Formula & Symmetry & Case & experiment & Method & Remark & Result \\
\hline
tetragonal lead titanium oxide & P4mm & under biaxial strain of +2.4% in the (001) plane & - & HSEsol & - & calculated smallest direct gap 2.982 eV \\
ZrSi7C8 & P3m1 & - & - & PBEsol & - & volume 11.0 Å³ per atom \\
Au8Sb3As & P4mm & - & - & PBE & - & calculated band gap 0.00 eV \\
Al$_3$B$_5$N$_8$ & Pmm2 & - & - & r2SCAN & doubtful & hole mass (harmonic mean over directions) 1.098 m_e \\
HfZrSnS$_6$ & P3m1 & - & - & PBE+D3(BJ) & - & density 4.885 g/cm³; mean distance to the nearest neighbour 2.557 Å; lattice constant a 3.632 Å; lattice constant c 17.28 Å; mean distance from the S site to its 3 nearest neighbours 2.557 Å \\
PtRu5 & P-3m1 & - & - & MACE-MPA-0 (machine-learned potential) & - & bulk modulus 305 GPa \\
TlSr$_2$AsCl$_2$ & P-6m2 & - & - & PBEsol & without LO-TO splitting & top optical phonon 194 cm⁻¹ \\
KBr (potassium bromide) & F-43m & - & KBr (Fm-3m): highest zone-centre phonon = 115 cm⁻¹ (film, far-infrared transmission) & BLYP & without LO-TO splitting & top optical phonon 108 cm⁻¹ \\